DFT (r2SCAN) gives monoclinic ordered Nb2Te2Se0.5S0.5 (space group Cm) (superlattice, 1/1 stacking) a mass density of 7.125 g/cm3, a mean nearest-neighbour (NN) spacing of 2.661 angstrom, a cell length a of 15.05 angstrom, a lattice constant b of 3.497 angstrom, a c-axis length of 10.36 angstrom and an angle between the a and c axes of the conventional cell of 121.9 degrees.
PET-OMat-S (machine-learned potential) predicts that trigonal Hf2YN3 (space group P-3m1) has a volume per atom of 12.5 Å3/atom.
DFT (PBEsol) gives tetragonal CuUP2 (space group P4/nmm) a D(E) averaged from about 0.4 eV below to about 0.4 eV above EF of 1.362 states/eV per atom, a spin polarization near EF of 65.43 % and a maximum atom-resolved spin moment of 1.636 μB.
PBEsol+U predicts that monoclinic GdCsSeS (space group P2/m) (superlattice, 1/1 stacking) has a maximum atom-resolved spin moment of 6.873 μB.
DFT (r2SCAN) gives orthorhombic Pt2Nb (space group Immm) a D(E) averaged from about 0.4 eV below to about 0.4 eV above EF of 0.534 states/eV per atom.
DFT (PBEsol) gives tetragonal CoRu2MgC (space group P4/mmm) a volume per atom of 12.0 Å3/atom.
Experimentally, CoMn2Ge (F-43m) has a saturation moment per atom of 0.7475 μB (polycrystal, 5 K, SQUID). optB86b-vdW predicts that Hg2CuTi-type CoMn2Ge has a magnetization M of 0.75 μB per atom.
hybrid DFT (HSE06) gives FrCsPtH2 (space group P4/nmm) (4 + 4 superlattice) a mass density of 6.626 g/cm3, a mean nearest-neighbour (NN) spacing of 2.281 angstrom, a cell length a of 4.528 angstrom, a c-axis length of 27.04 angstrom, an average distance from Fr to its 5 nearest neighbors of 3.223 angstrom and an average distance from Cs to its 5 nearest neighbors of 3.208 angstrom.
PET-OMAD-S (machine-learned potential) predicts that rhombohedral ordered Cd0.5Hg0.5Se0.5S0.5 (space group R3m) (superlattice, 1/1 stacking) has a highest phonon frequency at q = 0 for the cell used in the calculation of 205.8 cm-1.
hybrid DFT (HSE06) gives Y2NiRh (space group Pmma) (1 + 1 superlattice) a computed E_gap of 0.00 eV.
MS-B86bl gives orthorhombic ordered Mo0.5W0.5PtPd (space group Pmm2) (superlattice, 1/1 stacking) a D(E) averaged from about 0.4 eV below to about 0.4 eV above EF of 0.566 states/eV per atom.
N12-SX predicts that tetragonal RuNb5Ge2 (space group P-4m2) has a computed E_gap of 0.00 eV.
r2SCAN+rVV10 predicts that orthorhombic NiCuCo2Mo4 (space group Pmm2) (superlattice, 2/2 stacking) has a D(E) averaged from about 0.4 eV below to about 0.4 eV above EF of 0.777 states/eV per atom.
Experiment gives PbSe (Fm-3m) a shear modulus of 26.2 GPa (isotropic average of measured elastic constants), a Young's modulus of 64.8 GPa, a C11 of 123.7 GPa (rock salt, 298 K), a C12 of 19 GPa (cubic), a C44 of 15.91 GPa (298 K) and a Poisson's ratio of 0.27 (polycrystal, PECS sintered). DFT (PBEsol) gives clausthalite (PbSe) a G_VRH of 30.47 GPa, a polycrystalline Young's modulus (Hill) of 76.97 GPa, a C11 of 139.2 GPa, a C12 of 11.55 GPa, a C44 of 17.64 GPa and a Poisson's ratio (Voigt–Reuss–Hill average) of 0.263.
DFT (PBEsol) gives orthorhombic InTiMg4 (space group Amm2) a D(E) averaged from about 0.4 eV below to about 0.4 eV above EF of 0.800 states/eV per atom, a spin polarization near EF of 9.91 % and a maximum atom-resolved spin moment of 0.913 μB.
DFT (r2SCAN) gives cubic Nb3Sb (space group Pm-3n) a heat of formation of -0.37 eV per atom.